CoAu2CuIn2 in P3m1, no. 156 by PET-OMat-S (machine-learned potential) → V/N 17.1 Å³/atom
Pd2CuSn in Fm-3m, no. 225, P = 4 GPa by PBEsol → V/N 14.8 Å³/atom
FeB in P-6m2, -0.75% uniaxial strain along [1-100] by mBEEF → V/N 7.9 Å³/atom [lab value: unstrained FeB (Pnma): volume = 8.23 Å³/atom (300 K, diffraction)]
TbPtAs in F-43m, no. 216 by r2SCAN → V/N 21.8 Å³/atom
Mo7Co6 in R-3m, no. 166, +1.5% strain applied along the [1-100] axis by PBEsol → V/N 12.8 Å³/atom
ScS2 in P21/c, no. 14 by PET-OMat-S (machine-learned potential) → V/N 17.6 Å³/atom
B1 aluminum phosphide by PBEsol → V/N 16.0 Å³/atom
ilmenite-type zinc metasilicate by PBEsol → V/N 9.0 Å³/atom [lab value: ZnSiO3 (C2/c): volume = 11.05 Å³/atom (diffraction)]
β-oxygen by r2SCAN+D3(BJ) (remark: doubtful: the pseudopotential, basis or grid may have caused an error) → V/N 17.4 Å³/atom
Sc2S in P-3m1, no. 164 by rev-vdW-DF2 → V/N 20.3 Å³/atom
Sc2CoGaGe in C2/m, no. 12 by HSE06 → V/N 17.1 Å³/atom
PtTaNbTe6 in Cm, no. 8 by r2SCAN+rVV10 → V/N 27.4 Å³/atom
MgZrNi in P-62m, no. 189 by PBEsol → V/N 16.9 Å³/atom
Ba3Zn2O5 in Immm, no. 71 by PBEsol → V/N 16.6 Å³/atom
Y4SiO8 in C2/m, no. 12, P = 3 GPa by r2SCAN → V/N 13.4 Å³/atom
YGaCl6 in Fm-3m, no. 225 by AM05 → V/N 31.1 Å³/atom
Ag3Cu2NiSn2 in R3m by r2SCAN → V/N 16.3 Å³/atom
Cs2ThCl6 in Fm-3m, no. 225 by r2SCAN → V/N 35.3 Å³/atom [lab value: Cs2ThCl6 (P-3m1): volume = 33.68 Å³/atom (diffraction)]
V3Se2Te4 in P3m1, no. 156, ferromagnetically ordered by rev-vdW-DF2 → V/N 24.0 Å³/atom
TiNiCo2 in P4/mmm, no. 123, P = 2.5 GPa by SCAN (remark: doubtful) → V/N 11.4 Å³/atom
PbLaBiZrO6 in R3, no. 146 by r2SCAN → V/N 15.9 Å³/atom
fcc iridium in Fm-3m, no. 225, +1.5% (110) biaxial strain by PBEsol → V/N 14.4 Å³/atom [lab value: unstrained Ir (Fm-3m): volume = 14.15 Å³/atom (diffraction)]
molybdenum diselenide in P-6m2, no. 187 by HSE06+D3 → V/N 20.7 Å³/atom
L12 Ni3Sn, -1% (001) biaxial strain by optB88-vdW → V/N 12.9 Å³/atom [lab value: unstrained Ni3Sn (Pm-3m): volume = 13.03 Å³/atom (diffraction)]